Calculated properties

compound, symmetry, system, method, cell volume per atom [Å3/atom], expt.
4H-Si, -, -, CHGNet 0.3.0 (machine-learned potential), 20.3, Si (Fd-3m): volume = 20.02 Å³/atom (diffraction)
CrWCN, "R3m, No. 160", -, DFT-PBE, 9.9, -
InCuO, Cmme, at 5 GPa, revPBE, 15.8, -
palladium gold germanide PdAuGe₂, "Pmn2₁, No. 31", -, DFT-PBE, 18.3, -
G-phase Zr₆Co₇Al₁₆, -, uniaxial strain ε = -0.5% along [001], PET-MAD-S 1.6 (machine-learned potential), 14.8, -
cubic BaTiO3, Pm-3m, -, DFT-PBE, 13.1, volume = 12.89 Å³/atom (diffraction)
zinc-blende ZnSe, F-43m, -, PBE+D3(BJ), 22.7, volume = 22.55 Å³/atom (diffraction)
InBN₂, "P4̄m2, No. 115", uniaxial strain ε = +1% along [110], PET-MAD-S 1.6 (machine-learned potential), 10.0, -
Cu3In, P-3m1, -, DFT-PBEsol, 14.4, -
LiLaSn2O6, I-42m, -, MACE-MPA-0 (machine-learned potential), 13.0, -
tetragonal BaFe₂As₂, -, +1% (001) biaxial strain, MS2, 19.1, "unstrained BaFe2As2 (I4/mmm): volume = 20.43 Å³/atom (293 K, diffraction)"
TiCd intermetallic, "P4/nmm, No. 129", -, DFT-r2SCAN, 18.8, volume = 18.88 Å³/atom (diffraction)
CoAgAl2, P4/mmm, -, DFT-PBE, 14.2, -
lanthanum scandium tantalum oxide LaScTa₂O₈, "P2, No. 3", -, DFT-PBEsol, 12.6, -
Pb4ZnS4Se, Cm, -, DFT-PBE, 27.7, -
ordered Sr₅Ge₁.₅Si₁.₅, "F222, No. 22", -1.5% (100) biaxial strain, PET-OMAD-S (machine-learned potential), 30.7, -
lithium bismuth vanadium oxide LiBiV₄O₁₂, "P1̄, No. 2", 5 GPa, CHGNet 0.3.0+D3(BJ) (machine-learned potential), 11.0, -
hcp Co, "P6₃/mmc, No. 194", -1.5% (0001) biaxial strain, DFT-PBE, 10.6, unstrained Co (P63/mmc): volume = 11.08 Å³/atom (diffraction)
InGaNAs, "P3m1, No. 156", -0.5% (112̄0) biaxial strain, MACE-MPA-0 (machine-learned potential), 19.4, -
NaSbSe₂, "P2/c, No. 13", -, PET-MAD-S 1.6 (machine-learned potential), 27.3, -
lead zirconium tin oxide Pb₂ZrSnO₆, "Amm2, No. 38", 3 GPa, DFT-PBEsol, 13.8, -
titanium niobium carbide TiNbC₂, "P6̄m2, No. 187", -, DFT-PBE, 11.2, -
YScPb intermetallic, "I4/mmm, No. 139", -1.5% (001) biaxial strain, DFT-r2SCAN, 26.6, -
Ce3Ga, Pm-3m, at 1 GPa, MACE-MPA-0 (machine-learned potential), 24.8, -
potassium cobalt vanadium fluoride KCoVF₆, "C2/c, No. 15", -, PBE+U, 16.2, -
rutile TaO₂, -, -0.5% (001) biaxial strain, DFT-r2SCAN, 11.7, unstrained TaO2 (I41/a): volume = 11.31 Å³/atom (diffraction)
Cd₄Hg₂SeS₅, "P3m1, No. 156", -, DFT-r2SCAN, 26.2, -
NaBiHf2O6, P4/mmm, -, DFT-PBEsol, 13.6, -
MoOS, "P4/nmm, No. 129", -, LDA+U, 13.6, -
TiN, P63/mmc, -, DFT-PBEsol, 9.3, TiN (Fm-3m): volume = 9.49 Å³/atom (diffraction)
indium arsenide InAs, -, -, GFN1-xTB (tight binding), 28.2, volume = 27.79 Å³/atom (diffraction)
Pd, Fm-3m, -, DFT-r2SCAN, 15.0, volume = 14.71 Å³/atom (diffraction)